* defect chalcopyrite HgAl₂Te₄: PET-OMAD-S (machine-learned potential) C44 25.92 GPa, ν_H 0.247, longitudinal sound speed in the polycrystalline material 3.014 km s⁻¹, shear sound speed (polycrystalline) 1.748 km s⁻¹, Debye temperature (elastic) 182.7 K
* hexagonal-diamond Ge [P63/mmc], at 3 GPa: PET-OMAD-S (machine-learned potential) C44 36.10 GPa, ν_H 0.273, longitudinal sound speed in the polycrystalline material 4.955 km s⁻¹, shear sound speed (polycrystalline) 2.770 km s⁻¹, Debye temperature (elastic) 328.3 K [experiment: Ge (Fd-3m) at ambient pressure: longitudinal speed of sound 5.32 km/s, transverse speed of sound 3.26 km/s; Ge (diamond cubic, Fd-3m) at ambient pressure: Poisson's ratio 0.278 (125 to 375 K); Ge (phase not stated) at ambient pressure: Debye temperature 374 K (low-temperature value)]
* cubic TiFe [Pm-3m, No. 221], constrained to the TiRe lattice: DFT (LDA) C44 42.22 GPa, highest spin moment of any atom 0.001 μ_B, ν_H 0.242, longitudinal sound speed in the polycrystalline material 5.527 km s⁻¹, shear sound speed (polycrystalline) 3.226 km s⁻¹, Debye temperature (elastic) 438.8 K [experiment: unstrained TiFe (B2 (CsCl type), Pm-3m): C44 74.9 GPa (ultrasonic resonance and velocity); unstrained TiFe (CsCl type, Pm-3m): Debye temperature 529 K (Mossbauer lattice temperature from 78-295 K slope, bare Fe atom mass assumed, 57Fe Mossbauer recoil-free fraction)]
* trigonal SrGaSiH [P3m1, No. 156], (0001) in-plane biaxial strain of +3.6%: DFT (PBEsol) C44 41.79 GPa, E_strained − E_unstrained 22.62 meV/atom, mean in-plane normal stress in the tension-positive convention 5.264 GPa, ν_H 0.143, longitudinal sound speed in the polycrystalline material 4.827 km s⁻¹, shear sound speed (polycrystalline) 3.116 km s⁻¹
* TaVN [P3m1]: PET-MAD-S 1.6 (machine-learned potential) C44 56.55 GPa, ν_H 0.337, longitudinal sound speed in the polycrystalline material 5.612 km s⁻¹, shear sound speed (polycrystalline) 2.781 km s⁻¹, Debye temperature (elastic) 407.4 K
* trigonal B₂NP [P3m1, No. 156]: PET-OMat-S (machine-learned potential) C44 162.9 GPa, ν_H 0.167, estimated Vickers hardness (empirical correlation) 27.08 GPa, longitudinal sound speed in the polycrystalline material 11.95 km s⁻¹, shear sound speed (polycrystalline) 7.558 km s⁻¹, Debye temperature (elastic) 1199 K
* tetragonal IrCuAl₂ [P4/mmm, No. 123]: PET-OMat-S (machine-learned potential) C44 99.72 GPa, ν_H 0.322, longitudinal sound speed in the polycrystalline material 5.078 km s⁻¹, shear sound speed (polycrystalline) 2.600 km s⁻¹, Debye temperature (elastic) 363.9 K
* chalcopyrite copper aluminum selenide: PET-OMAD-S (machine-learned potential) C44 37.92 GPa, highest zone-center phonon frequency of the computed cell 353.6 cm⁻¹, ν_H 0.332, longitudinal sound speed in the polycrystalline material 4.671 km s⁻¹, shear sound speed (polycrystalline) 2.344 km s⁻¹, Debye temperature (elastic) 282.3 K
* VNbCN [P3m1]: SevenNet-l3i5 (machine-learned potential) C44 91.91 GPa, ν_H 0.357, longitudinal sound speed in the polycrystalline material 8.145 km s⁻¹, shear sound speed (polycrystalline) 3.840 km s⁻¹, Debye temperature (elastic) 593.7 K
* trigonal Al₃N₂P [P3m1, No. 156]: PET-MAD-S 1.6 (machine-learned potential) C44 70.70 GPa, ν_H 0.278, estimated Vickers hardness (empirical correlation) 11.42 GPa, longitudinal sound speed in the polycrystalline material 9.151 km s⁻¹, shear sound speed (polycrystalline) 5.072 km s⁻¹, Debye temperature (elastic) 712.2 K
* tetragonal In₂AlAs₂Sb [I-4m2, No. 119]: PET-MAD-S 1.6 (machine-learned potential) C44 36.26 GPa, ν_H 0.290, estimated Vickers hardness (empirical correlation) 4.164 GPa, longitudinal sound speed in the polycrystalline material 4.253 km s⁻¹, shear sound speed (polycrystalline) 2.314 km s⁻¹, Debye temperature (elastic) 251.9 K
* tetragonal YGaN₂ [P-4m2, No. 115]: PET-MAD-S 1.6 (machine-learned potential) C44 48.32 GPa, ν_H 0.361, longitudinal sound speed in the polycrystalline material 6.082 km s⁻¹, shear sound speed (polycrystalline) 2.834 km s⁻¹, Debye temperature (elastic) 389.1 K
* tetragonal HfNbN [P4/nmm, No. 129]: PET-OMat-S (machine-learned potential) C44 95.54 GPa, ν_H 0.295, longitudinal sound speed in the polycrystalline material 5.558 km s⁻¹, shear sound speed (polycrystalline) 2.999 km s⁻¹, Debye temperature (elastic) 411.1 K
* hexagonal TiWRuC [P-6m2, No. 187]: PET-OMAD-S (machine-learned potential) C44 47.70 GPa, ν_H 0.341, longitudinal sound speed in the polycrystalline material 5.788 km s⁻¹, shear sound speed (polycrystalline) 2.842 km s⁻¹, Debye temperature (elastic) 410.2 K
* tetragonal Ca₂Bi [I4/mmm, No. 139]: DFT (PBEsol) C44 20.10 GPa, ν_H 0.214, longitudinal sound speed in the polycrystalline material 3.624 km s⁻¹, shear sound speed (polycrystalline) 2.186 km s⁻¹, Debye temperature (elastic) 226.4 K
* ilmenite-type MgSnO3 [R-3]: PET-OMAD-S (machine-learned potential) C44 70.87 GPa, ν_H 0.281, longitudinal sound speed in the polycrystalline material 6.686 km s⁻¹, shear sound speed (polycrystalline) 3.691 km s⁻¹, Debye temperature (elastic) 545.0 K
* RbN2 [I4/mmm]: PBE+D3 C44 3.77 GPa
* LaLuO3 [P-6m2]: PET-OMat-S (machine-learned potential) C44 19.17 GPa, ν_H 0.359, longitudinal sound speed in the polycrystalline material 4.941 km s⁻¹, shear sound speed (polycrystalline) 2.314 km s⁻¹, Debye temperature (elastic) 285.7 K
* w-aluminium nitride, 15 GPa: PET-OMAD-S (machine-learned potential) C44 103.0 GPa, ν_H 0.304, longitudinal sound speed in the polycrystalline material 10.84 km s⁻¹, shear sound speed (polycrystalline) 5.754 km s⁻¹, Debye temperature (elastic) 895.0 K [experiment: AlN (P63mc) at ambient pressure: Poisson's ratio 0.25 (ceramic, hot-pressed), longitudinal speed of sound 10.45 km/s (ceramic, sintered, 1-2% porosity, typical value), transverse speed of sound 6280 m/s (ceramic); AlN (wurtzite, P63mc) at ambient pressure: C44 120 GPa (300 K), Debye temperature 680 °C]
* hexagonal BeZrSi [P6₃/mmc, No. 194]: DFT (PBEsol) C44 144.0 GPa, ν_H 0.173, longitudinal sound speed in the polycrystalline material 7.888 km s⁻¹, shear sound speed (polycrystalline) 4.960 km s⁻¹, Debye temperature (elastic) 670.4 K
* tetragonal TiTaW₂ [P4mm, No. 99]: EAM (force field) C44 122.1 GPa, ν_H 0.300, longitudinal sound speed in the polycrystalline material 4.815 km s⁻¹, shear sound speed (polycrystalline) 2.571 km s⁻¹, Debye temperature (elastic) 334.8 K
* rock-salt titanium(III) nitride: DFT (r2SCAN) C44 178.3 GPa, ν_H 0.224, longitudinal sound speed in the polycrystalline material 10.22 km s⁻¹, shear sound speed (polycrystalline) 6.094 km s⁻¹, Debye temperature (elastic) 947.3 K [experiment: C44 163 GPa (cubic), Poisson's ratio 0.25, longitudinal speed of sound 9.4 km/s (Brillouin scattering), transverse speed of sound 5.72 km/s (Brillouin scattering), Debye temperature 636 K (rock-salt (B1))]
* rock-salt lanthanum monophosphide, 6 GPa: DFT (PBEsol) C44 29.73 GPa, ν_H 0.286, longitudinal sound speed in the polycrystalline material 5.436 km s⁻¹, shear sound speed (polycrystalline) 2.975 km s⁻¹, Debye temperature (elastic) 338.0 K
* L21 ScPd₂Al: DFT (PBEsol) C44 58.13 GPa, ν_H 0.368, longitudinal sound speed in the polycrystalline material 5.180 km s⁻¹, shear sound speed (polycrystalline) 2.370 km s⁻¹, Debye temperature (elastic) 317.7 K
* LaZn [Pm-3m]: DFT (PBE) C44 34.13 GPa, ν_H 0.271, longitudinal sound speed in the polycrystalline material 3.572 km s⁻¹, shear sound speed (polycrystalline) 2.001 km s⁻¹, Debye temperature (elastic) 221.7 K
* hexagonal BeTaSi [P6₃/mmc, No. 194]: PET-OMAD-S (machine-learned potential) C44 137.8 GPa, ν_H 0.210, longitudinal sound speed in the polycrystalline material 5.921 km s⁻¹, shear sound speed (polycrystalline) 3.587 km s⁻¹, Debye temperature (elastic) 506.1 K
* tetragonal V₃HfCN₃ [P4mm, No. 99]: GFN1-xTB (tight binding) C44 84.65 GPa, ν_H 0.290, longitudinal sound speed in the polycrystalline material 6.313 km s⁻¹, shear sound speed (polycrystalline) 3.436 km s⁻¹, Debye temperature (elastic) 551.1 K
* rock-salt baria: DFT (LDA) C44 34.36 GPa, ν_H 0.296, longitudinal sound speed in the polycrystalline material 4.736 km s⁻¹, shear sound speed (polycrystalline) 2.549 km s⁻¹, Debye temperature (elastic) 310.4 K [experiment: C44 34 GPa (single crystal, single-crystal ultrasonics), Poisson's ratio 0.256 (rock salt, single crystal, 298 K, Hill average from single-crystal constants, ultrasonic pulse), longitudinal speed of sound 4.489 km/s (rock salt, 280 K, adiabatic, Hill average of single-crystal constants, ultrasonic pulse), transverse speed of sound 2.473 km/s (rock salt, 280 K, adiabatic, Hill average of single-crystal constants, ultrasonic pulse), Debye temperature 296.4 K (rock salt, 280 K, from elastic constants, Hill average of single-crystal constants)]
* defect chalcopyrite zinc indium selenide: PET-OMAD-S (machine-learned potential) C44 24.58 GPa, ν_H 0.270, longitudinal sound speed in the polycrystalline material 3.221 km s⁻¹, shear sound speed (polycrystalline) 1.807 km s⁻¹, Debye temperature (elastic) 201.0 K
* rock-salt calcium monosulfide, 2 GPa: DFT (PBE) C44 33.94 GPa, ν_H 0.233, longitudinal sound speed in the polycrystalline material 6.766 km s⁻¹, shear sound speed (polycrystalline) 3.992 km s⁻¹, Debye temperature (elastic) 466.3 K
* tetragonal ordered Al₀.₇₅Ga₀.₂₅N [P-4m2, No. 115]: PET-OMAD-S (machine-learned potential) C44 157.6 GPa, ν_H 0.257, estimated Vickers hardness (empirical correlation) 16.68 GPa, longitudinal sound speed in the polycrystalline material 9.187 km s⁻¹, shear sound speed (polycrystalline) 5.252 km s⁻¹, Debye temperature (elastic) 788.2 K
* tetragonal ordered GaP₀.₂₅As₀.₂₅Sb₀.₅ [I-42m, No. 121]: DFT (PBEsol) C44 46.12 GPa, ν_H 0.250, estimated Vickers hardness (empirical correlation) 5.570 GPa, longitudinal sound speed in the polycrystalline material 4.589 km s⁻¹, shear sound speed (polycrystalline) 2.650 km s⁻¹, Debye temperature (elastic) 300.2 K